First-principles data

Formula & Space group & System & Theory & Remark & Result & observed \\
\hline
SnLaO$_{2}$Br & I4mm & - & PBEsol & - & mean atomic volume 19.8 Å³ per atom & - \\
SrMg2Ir4Si4 & I-42m & -3% uniaxial strain along [100], other dimensions held & PBEsol & - & DOS near E$_{F}$ (about ±0.4 eV) 0.378 states/eV per atom; E$_{strained}$ − E$_{unstrained}$ 11.98 meV atom⁻¹; uniaxial stress (+ tensile, − compressive) -7.321 GPa & - \\
GaNi$_{6}$Mn & P4/mmm & -0.8% uniaxial strain parallel to [001] & PBEsol & - & magnetization M 0.63 μB/atom & - \\
Sb3S3O2 & I4/mmm & -4.5% biaxial strain in the (001) plane, other dimensions held & r2SCAN+D3(BJ) & - & average nearest-neighbor distance 2.286 Å; min. Sb–1NN distance 2.207 Å; largest Sb–ligand distance in the first coordination shell 2.594 Å & - \\
HgO & P3221 & +1.5% biaxial strain in the (10-10) plane & r2SCAN+D4 & doubtful & reciprocal of the direction-averaged inverse hole effective mass 1.912 m0 & - \\
Al$_{2}$Sc$_{2}$B$_{3}$N$_{7}$ & Imm2 & at the lattice parameters of Ga$_{2}$Al$_{2}$B$_{3}$N$_{7}$ & HSE06 & - & computed energy gap 2.46 eV & - \\
InSiP & R3m & - & PBEsol & - & E$_{f}$ -0.09 eV per atom & - \\
Sc$_{4}$O$_{3}$ & I4/mmm & - & OFR2 & - & mean atomic volume 12.6 Å³ per atom & - \\
Ti4MoRh3 & P4/mmm & - & RPA@r2SCAN & - & E$_{f}$ -0.62 eV per atom & - \\
α-PbO2-type tin dioxide & Pbcn & -2.4% uniaxial strain parallel to [001] & PBEsol & - & median optical transition energy 8.335 eV; E$_{strained}$ − E$_{unstrained}$ 4.890 meV atom⁻¹; uniaxial stress (+ tensile, − compressive) -5.226 GPa & - \\
MnFe & Pm-3m & - & PET-OMat-S (machine-learned potential) & - & mean atomic volume 11.1 Å³ per atom & - \\
In$_{2}$PdRh & Fm$\bar{3}$m & - & HISS & - & bulk modulus 158 GPa & - \\
Sn5Ge3O8 & P4mm & -1.2% biaxial strain in the (001) plane & rev-vdW-DF2 & - & reciprocal of the direction-averaged inverse hole effective mass 2.648 m0; E$_{strained}$ − E$_{unstrained}$ 3.083 meV atom⁻¹; ⟨σ$_{∥}$⟩ (tension positive) -2.314 GPa & - \\
PdNbTaTe$_{6}$ & Cm & - & HSE06 & doubtful: it includes the strain energy of another functional's geometry & E$_{f}$ -0.50 eV per atom & - \\
Ti2PtSe6 & C2/m & at 6 GPa & OFR2 & - & DOS near E$_{F}$ (about ±0.2 eV) 0.165 states/eV per atom & - \\
MgCd2SnO4 & Imm2 & at 5 GPa & r2SCAN & - & unit-cell edge length a 5.613 Å; b 5.756 Å; lattice parameter c 7.044 Å; D$_{calc}$ 6.301 g/cm3; average nearest-neighbor distance 2.076 Å; min. Mg–1NN distance 1.994 Å & - \\
PbPt$_{8}$ & I4/mmm & - & SevenNet-l3i5 (machine-learned potential) & - & E$_{f}$ -0.01 eV per atom & - \\
C$_{2}$H$_{6}$Cl$_{5}$SeTa & Cmc2$_{1}$ & at a pressure of 0.5 GPa & rVV10 & doubtful & average electron effective mass 3.95 m0 & - \\
Sn$_{2}$Mn$_{2}$Yb & I4/mmm & - & MS-B86bl & not the ground state; 4f moments left out & DOS near E$_{F}$ (about ±0.2 eV) 0.533 states/eV per atom; spin polarization near the Fermi level -20.54 %; highest spin moment of any atom 3.920 μB & - \\
CaSeF & C2/m & - & HSEsol+SOC & without LO-TO splitting & highest-frequency Γ mode without LO–TO splitting 358 cm⁻¹ & - \\
MnGa2Se4 & I-4 & - & LDA & - & highest spin moment of any atom 4.241 μB & ordered moment 4.8 μB (for Mn, neutron powder diffraction at 4.2 and 3 K) \\
Fe2Co5Ni5 & C2/m & - & PBEsol+DMFT & - & largest lasting magnetic moment of any d shell in the paramagnetic regime 2.177 μB; maximum instantaneous local moment of a d shell 2.550 μB & - \\
Cd$_{3}$Be$_{2}$Se$_{3}$Te$_{2}$ & R3m & - & PBEsol & - & computed E$_{g}$ (direct) 0.309 eV & - \\
Al$_{4}$Pt$_{2}$WTi & Pmm2 & biaxial ε$_{∥}$ = -3%, (001) plane & PBEsol & - & mean atomic volume 14.5 Å³ per atom & - \\